Task: estimate the LDA result for SnBiSbTe4 (No. 160).
Answer: V/N 31.9 Å³/atom

Q: What does PBEsol give for lead aluminate (No. 40)?
A: The V/N is 14.2 Å³/atom.
In experiments on it, the volume is 14.14 Å³/atom (diffraction).

Q: What does PBEsol give for WMoSi4 (No. 123)?
A: The V/N is 13.4 Å³/atom.

Q: What does PET-OMAD-S (machine-learned potential) give for Sn3PbSe4 (Pm-3m)?
A: The V/N is 26.9 Å³/atom.

Q: What does PBEsol give for LiGaO2 (P4/mmm)?
A: The V/N is 8.4 Å³/atom.
When LiGaO2 (Pna21) is measured, the volume is 10.75 Å³/atom (diffraction).

Q: What does MEAM (force field) give for MoPt2-type VPt2 (Immm)?
A: The V/N is 14.4 Å³/atom.
As measured, it has a volume of 14.39 Å³/atom (diffraction).

Task: estimate the PBE+D3(BJ) result for 1T-HfSe2 (P-3m1).
Answer: V/N 24.2 Å³/atom

Task: estimate the PBE result for Hf5N5O2 (C2/m).
Answer: V/N 11.7 Å³/atom

Task: estimate the r2SCAN+D3(BJ) result for InAlN2 (No. 156).
Answer: V/N 12.8 Å³/atom

Q: What does PBEsol give for alpha-WB (I41/amd)?
A: The V/N is 10.3 Å³/atom.
When it is measured, the volume is 10.27 Å³/atom (diffraction).

Q: What does PBE+D3(BJ) give for β-gallium monoselenide (No. 194)?
A: The V/N is 24.5 Å³/atom.
Measurements on GaSe (P63/mmc) find a volume of 24.13 Å³/atom (diffraction).

Task: estimate the SevenNet-l3i5 (machine-learned potential) result for CdHfO3 (R3c).
Answer: V/N 13.1 Å³/atom

Task: estimate the r2SCAN result for NiAgIn (No. 156).
Answer: V/N 16.0 Å³/atom

Task: estimate the CHGNet 0.3.0+D3(BJ) (machine-learned potential) result for CdSe2O5 (No. 15).
Answer: V/N 14.6 Å³/atom
Experimentally, CdSe2O5 (C2/c) has a volume of 14.89 Å³/atom (298 K, diffraction).

Task: estimate the SevenNet-l3i5 (machine-learned potential) result for CdHgTe2 (No. 156).
Answer: V/N 36.8 Å³/atom

Q: What does SevenNet-0 (machine-learned potential) give for Mg2Zn2SiGeO8 (No. 44)?
A: The V/N is 10.2 Å³/atom.

Task: estimate the r2SCAN result for GaAlN2 (P3m1).
Answer: V/N 10.9 Å³/atom

Q: What does PBE give for Na2LiGa3S3Se3 (No. 157)?
A: The V/N is 20.1 Å³/atom.

Q: What does PBE give for AuCu3OS (R3m)?
A: The V/N is 17.6 Å³/atom.

Q: What does r2SCAN+rVV10 give for L10 PdAu (P4/mmm)?
A: The V/N is 15.9 Å³/atom.

Task: estimate the PBEsol result for Au2Pb (I41/amd).
Answer: V/N 21.0 Å³/atom
Experimentally, Au2Pb (Fd-3m) has a volume of 20.75 Å³/atom (diffraction).

Q: What does MACE-MPA-0 (machine-learned potential) give for GaAl (No. 8)?
A: The V/N is 17.3 Å³/atom.

Q: What does PBE give for La2Au6SnSiAl2 (No. 12)?
A: The V/N is 21.1 Å³/atom.

Task: estimate the PET-OMat-S (machine-learned potential) result for IrPd (P4/mmm).
Answer: V/N 14.8 Å³/atom